DFT results

crystal & symmetry & system & experimental value & method & remark & result \\
\hline
RbBeP & P63/mmc, #194 & - & - & PBEsol+D3 & - & bulk modulus B 46 GPa \\
CuBC4N4 & P-43m, #215 & -2% biaxial strain in the (110) plane & - & HSE06+BSE & - & exciton binding energy (lowest direct state) 1.596 eV; lowest dipole-allowed exciton energy 3.365 eV; n(589 nm) with excitonic effects 1.934 \\
C4H20B4Cl2N2O6 & P-1 & at 2 GPa & - & HSE06+D3 & doubtful: two programs disagree under rVV10 & shortest bond length from Cl to its first coordination sphere 2.032 Å \\
Sc2VPO8 & I-4m2, #119 & at 3 GPa & - & DFT-HSE06 & - & electron effective mass m* 1.49 m₀ \\
InAlPAs & P3m1, #156 & +3% uniaxial strain along [1-100], other dimensions held & - & DFT-PBEsol & - & directionally averaged hole effective mass (harmonic mean) 0.157 m₀; strain energy E_s 7.265 meV/atom; σ (uniaxial, tension positive) 3.340 GPa \\
Li2ZnTi3O8 & P213, #198 & +1.6% biaxial strain in the (001) plane & - & DFT-r2SCAN & - & strain energy E_s 2.938 meV/atom; mean in-plane stress σ_∥ (positive = tensile) 2.787 GPa \\
Ba2SnOS3 & Immm, #71 & - & - & WC & - & calculated VBM–CBM gap 0.69 eV \\
Mg2PSb3 & Cmc21, #36 & - & - & DFT-HSE06 & - & E_f -0.08 eV per atom \\
Ti5Ge2Si3 & P2/m, #10 & - & - & r2SCAN+rVV10 & doubtful: it includes the strain energy of another functional's geometry & E_f -0.51 eV per atom \\
Nb8Au & I4/mmm, #139 & - & - & vdW-DF2 & - & volume 19.3 Å³ per atom \\
MnFeCoNi & I-4m2, #119 & - & - & DFT (LDA) & - & volume 10.0 Å³ per atom \\
SrLaCuS3 & Cmcm, #63 & - & SrLaCuS3 (alloy, Pnma): band gap 1.86 eV (diffuse reflectance) & DFT-HSE06 & - & calculated direct band gap 2.583 eV \\
TiNiCu2 & P21/m & - & - & DFT (LDA) & doubtful: it includes the strain energy of another functional's geometry & E_f -0.15 eV per atom \\
ScGe2SbTe5 & P3m1, #156 & +1% biaxial strain in the (0001) plane & - & rev-vdW-DF2 & - & volume 29.5 Å³ per atom \\
TaNi2B4 & Immm, #71 & - & - & DFT-r2SCAN & - & Θ_D (elastic) 636.6 K \\
PdNi6Sn4 & P3m1, #156 & - & - & DFT-PBEsol & - & E_f -0.22 eV per atom \\
CH3F & P21/c, #14 & - & - & HSE06+D3 & - & calculated VBM–CBM gap 8.96 eV \\
Pb3SnMgTe5 & R3m & -1% uniaxial strain along [11-20] & - & PET-OMAD-S (machine-learned potential) & - & volume 31.3 Å³ per atom \\
Zn4SnSiO8 & P3m1, #156 & - & - & DFT-PBEsol & - & volume 11.4 Å³ per atom \\
Pb7Sn2 & P-31m, #162 & - & - & MACE-MPA-0 (machine-learned potential) & - & G_Hill 9.57 GPa; VRH-averaged elastic modulus E 26.70 GPa; elastic modulus C11 57.83 GPa; elastic modulus C12 35.80 GPa; elastic modulus C13 32.95 GPa; elastic modulus C33 61.38 GPa \\
Cr2CdC & Cm, #8 & spins parallel & - & DFT-r2SCAN & doubtful & volume 12.9 Å³ per atom \\
MnFe2Ni & P4/mmm & - & - & MEAM (force field) & - & volume 11.8 Å³ per atom \\
PbNi2Cl6 & P-31m, #162 & - & - & DFT-PBEsol & - & volume 22.4 Å³ per atom \\
USiS & P4/nmm, #129 & - & - & MACE-MPA-0 (machine-learned potential) & - & bulk modulus B 79 GPa \\